compound	symmetry	case	observed	functional	remark	theoretical band gap [eV]
In5C3N	#186	-	-	PBEsol+D3(BJ)	-	0.00
tetragonal BaTiO3	#99	+0.5% [100] uniaxial strain	unstrained BaTiO3 (perovskite, P4mm): band gap = 3.22 eV	GW (G0W0 from PBE)	-	3.28
ScInAl4N6	#8	(001) biaxial strain, ε = -3%	-	PBE	-	3.07
BC2N	Pmm2	-	BC2N (phase not stated): band gap = 2.0 eV	GW (G0W0 from PBE)	-	2.98
gamma-TeO2	-	+1.5% (001) biaxial strain, out-of-plane dimension fixed	unstrained TeO2 (P43212): band gap = 3.69 eV (powder, 295 K, diffuse reflectance)	HSE06@PBE	-	4.04
HfNbTi2O8	#47	+2% (100) biaxial strain, out-of-plane dimension fixed	-	PBE	-	0.00
MnRuO3	#161	(0001) biaxial strain, ε = +2%	-	PW91	-	0.00
β-BiAsO4	-	-	-	PBEsol	-	2.79
Pb2ZrTiO6	#38	-	-	PBE0	-	4.01
Pb2SeTe	#166	-	PbSe0.5Te0.5 (alloy, Fm-3m): band gap = 0.3 eV (300 K, optical gap)	r2SCAN	-	0.72
NaSbSeTe	-	sheet, -1.2% uniaxial strain along a shortest lattice vector	-	PBEsol	-	0.31
Ni2PdIn3	Cmmm	+3% biaxial strain in the (001) plane, other dimensions held	-	LDA (VWN)	-	0.00
vacancy-ordered double perovskite Cs2SnCl6	-	pressure: 2 GPa	Cs2SnCl6 (cubic vacancy-ordered perovskite, Fm-3m) at ambient pressure: optical gap = 4.4 eV (powder, optical absorption)	GW (G0W0 from PBE)	-	4.90
BiRuO3	#161	(0001) biaxial strain, ε = +1.6%	-	PBE	-	0.00
W2SSe3	P3m1	+0.75% biaxial strain in the (0001) plane	-	GW (G0W0 from PBE)	doubtful	1.41
CuAu-I ordered InGaAs2	#115	(001) biaxial strain, ε = +1.5%	unstrained Ga0.5In0.5As (alloy, F-43m): band gap = 0.81 eV	HSE06	-	0.28
SnWO5	#31	pressure: 9 GPa	-	LAK	-	1.20
HfZrTiN3	#107	(100) biaxial strain, ε = +0.75%	-	PBEsol	-	0.00
Na3TaSb2O9	#164	-	-	r2SCAN	-	2.73
SnSb	F-43m	-	SnSb (alloy, R-3m): band gap = 0 eV (metallic, no gap)	PBE	-	0.00
KNbO2S	#99	(001) biaxial strain, ε = +4.5%	-	PBE	-	1.60
Ba2SnTiO6	#99	-	-	PBE+U	-	2.11
HfSiO4	#65	strained +3% in shear between [010] and [100]	unstrained HfSiO4 (amorphous): band gap = 6.0 eV	GW (G0W0 from PBE)	-	3.86
KLaHf2O6	#38	initial space group Cm	-	HSE06@PBE	-	5.57